PET-OMat-S (machine-learned potential) run on trigonal HfTi2CN2 in No. 156, ε_biax = +1.2% in the (0001) plane finished: cell volume per atom = 10.8 Å³/atom
rigid-ion Morse (force field) run on rhombohedral SnAl2BaO6 in No. 155, pressure: 5 GPa finished: cell volume per atom = 10.7 Å³/atom
PBE run on cubic tin disulfide in No. 227, ε_biax = +0.5% in the (001) plane finished: cell volume per atom = 24.6 Å³/atom
LDA run on cubic Ag2Na in No. 227 finished: theoretical bandgap = 0.00 eV [expt.: band gap = 0 eV (a metal, no gap)]
MACE-MPA-0 (machine-learned potential) run on YGaN2 in P3m1 (remark: without LO-TO splitting) finished: maximum zone-center phonon frequency (no LO-TO splitting) = 520 cm^-1
PBE run on orthorhombic rhodium germanide in No. 62, +1.2% shear deformation between [001] and [010] finished: D(E) averaged from about 0.2 eV below to about 0.2 eV above EF = 0.480 states/eV per atom, energy relative to the unstrained structure = 0.505 meV per atom, shear stress component = 0.859 GPa
PBE run on tetragonal ZrSnBa2O6 in No. 123 finished: theoretical bandgap = 3.37 eV [expt.: BaZr0.5Sn0.5O3 (alloy, Pm-3m): band gap = 4.2 eV (UV-vis diffuse reflectance at room temperature)]
TPSS run on trigonal GeYSb3Te7 in No. 156 finished: theoretical min. direct gap = 0.470 eV
r²SCAN run on hcp erbium (remark: not the ground state) finished: net magnetic moment μ = 3.50 Bohr magnetons per atom [expt.: saturation moment per atom = 9.1 μB (low-temperature saturation magnetization)]
PBE run on TaMoS4, sheet finished: work function Φ = 5.95 eV
PBE run on rhombohedral AlB4N5 in No. 160 finished: me* = 0.51 m₀
PBE run on Nb2Se2STe, sheet finished: D(E) averaged from about 0.2 eV below to about 0.2 eV above EF = 0.853 states/eV per atom
RPBE run on MnFePd3Ni3 in Amm2 finished: net magnetic moment μ = 1.22 Bohr magnetons per atom
PBE run on orthorhombic HgZnSeTe in No. 25, ε_biax = +1% in the (100) plane finished: lowest optical phonon frequency at Γ (imaginary shown as negative) = 33.04 cm^-1
MS2 run on cubic LiMg2Ge in No. 216 (remark: doubtful) finished: D(E) averaged from about 0.2 eV below to about 0.2 eV above EF = 0.391 states/eV per atom, Fermi velocity averaged over the Fermi surface = 7.898 10⁵ m/s
LDA run on C54 titanium disilicide, -1% strain applied along the [001] axis finished: D(E) averaged from about 0.2 eV below to about 0.2 eV above EF = 0.355 states/eV per atom
r²SCAN run on hexagonal barium sulfide in No. 194, NiAs-type starting geometry finished: theoretical bandgap = 2.80 eV [expt.: BaS (Fm-3m): band gap = 4.0 eV]
PBEsol run on monoclinic Al8P3As5 in No. 6, -1.2% strain applied along the [001] axis (remark: doubtful) finished: static dielectric constant = 11.1
PBE run on rhombohedral WHfLi2O6 in No. 146, +4.5% shear deformation between [0001] and [1-100] (remark: doubtful) finished: hole conductivity effective mass (directional harmonic mean) = 2.540 m₀
PBEsol run on monoclinic Al5P3As2 in No. 8 finished: hole conductivity effective mass (directional harmonic mean) = 0.304 m₀
PBE run on rhombohedral ZnCdSi2O6 in No. 146, +3% [1-100] uniaxial strain, lateral dimensions fixed finished: theoretical bandgap = 2.87 eV
PET-OMat-S (machine-learned potential) run on rhombohedral TaZrN2 in No. 166, pressure: 6 GPa finished: cell volume per atom = 11.2 Å³/atom
HSEsol run on rhombohedral NaH6SO6F in No. 146 finished: theoretical min. direct gap = 6.791 eV
HSE06 run on chalcopyrite AgGaS2 in I-42d, at 4 GPa finished: theoretical bandgap = 2.35 eV [expt.: AgGaS2 (I-42d) at ambient pressure: band gap = 2.65 eV]